Simulation summary

We ran HSE06 on rhombohedral Na$_2$MnGeCl$_6$ (R3) and found that its computed minimum direct band gap is 4.33 eV.

When triclinic Cs$_2$CoNbS$_4$ (P-1) is calculated with r2SCAN+rVV10, the computed minimum direct band gap is 1.04 eV.

When ZrSe2 (1T, P-3m1) is measured, the band gap is 1.1 eV. When ZrSe2 (P-3m1) is measured, the smallest direct gap is 1.61 eV. When rhombohedral ZrSe$_2$ (R-3m) is calculated with HSE06, the computed minimum direct band gap is 1.82 eV, the computed SOC-corrected band gap is 0.71 eV and the computed SOC-corrected minimum direct gap is 1.63 eV.

When rhombohedral K$_3$Ru$_2$O$_6$ (R3) is calculated with HSE06, the computed minimum direct band gap is 1.73 eV.